Within r²SCAN+rVV10, NbGa2Al [I-4m2] is found to have a volume of 15.6 Å³/atom.
Within DFT (r2SCAN), Cr3C2 [Fddd] is found to have a shear modulus of 128 GPa and a Young's modulus of 303 GPa. Measurements on Cr3C2 (Pnma) find a shear modulus of 182 GPa (polycrystal, ultrasonic interferometry). Measurements on Cr3C2 (orthorhombic, Pnma) find a Young's modulus of 400 GPa (approximate value).
Within r²SCAN+rVV10, a (110)-oriented surface of ThO(CO3) [Pmma] is found to have a surface energy of 0.72 J/m2.
Li4MgSi2 [R-3m] was studied in r²SCAN+rVV10, where its bulk modulus equals 45 GPa.
Within hybrid DFT (HSE06), CaNb2Se4 [Pbcn] is found to have a calculated band gap of 1.11 eV.
Within DFT (r2SCAN), LaTa6Mo2C8 [P-1] is found to have a density of 10.25 g/cm³, an energy above competing phases of 275 meV/atom, a cohesive energy of 7.57 eV/atom and a states at Fermi level of 0.37 per eV per atom.
A (0001)-oriented surface of GaGeH3CO3 [R-3] was studied in r²SCAN+rVV10, where its semilocal ionisation energy equals 6.15 eV and its semilocal electron affinity equals 1.80 eV.
Within r²SCAN+rVV10, Hg3As4O12I2 [P-1] is found to have a formation energy of -1.06 eV/atom.
Within r²SCAN+rVV10, Li2CaPr2B3ON3Te4 [C2] is found to have a density of 4.66 g/cm³, an energy above competing phases of 118 meV/atom and a states at Fermi level of 0.05 per eV per atom.
Within DFT (r2SCAN), Hf4Nb6InSn4C8 [P2/m] is found to have a bulk modulus of 111 GPa.
Within BEEF-vdW, Zn2PtO4 [Cm] is found to have a volume of 11.8 Å³/atom.
Within DFT (r2SCAN), Zr15C13O4 [P-3m1] is found to have a formation energy of -1.45 eV/atom.
La4Pt6O19 [P-3m1] was studied in DFT (r2SCAN) (remark: the crystal is unstable), where its energy to give off O2 equals -0.94 eV per molecule.
Within DFT (r2SCAN), BaCdO2 [P3121] is found to have a volume of 19.6 Å³/atom. Measurements on BaCdO2 (Pnma) find a volume of 16.86 Å³/atom (diffraction).
Within hybrid DFT (HSE06), LuPuO4 [R-3m] is found to have a calculated band gap of 2.58 eV.
Within an optimally tuned hybrid with spin-orbit coupling, AgSbO3 [Pmma] is found to have a calculated band gap of 2.90 eV. Experiment gives AgSbO3 (phase not stated) a band gap of 2.3 eV.
perovskite PrCrO3 was studied in r²SCAN+U, where its bulk modulus equals 189 GPa.
Within RPBE, a (011)-oriented surface of Mo2P [Pnma] is found to have an adsorption energy of whole N2 in RPBE of -0.77 eV.
Within r²SCAN, against HSE06's band edges, Li substituting for Be (LiBe) in BeO [R3m] is found to have a dopant acceptor level above the valence-band top of 1.83 eV and a defect's deepest level, from the nearer band edge of 1.83 eV.
ScTiC2 [R-3m] was studied in DFT (r2SCAN), where its bulk modulus equals 206 GPa.
Within DFT (r2SCAN), a (100)-oriented surface of Zr3Ru2OsB3 [Pmma] is found to have a work function of 3.52 eV.
Within HSE06+D3, AlSiTe3 [R-3] is found to have a calculated band gap of 1.69 eV.
V2O5 [Fdd2] was studied in DFT (r2SCAN), where its Fröhlich coupling α of the electrons equals 2.89, its binding of the electrons' large polaron equals 295.1 meV, its mass of the electrons' large polaron equals 5.140 mₑ, its Fröhlich coupling α of the holes equals 5.57, its electronic permittivity behind the polarons equals 3.31 and its static permittivity behind the polarons equals 6.1.
A neutral O-site vacancy (VO) in AcInO3 [P63cm] (O-rich chemical potentials) was studied in DFT (r2SCAN), where its formation energy equals 3.93 eV.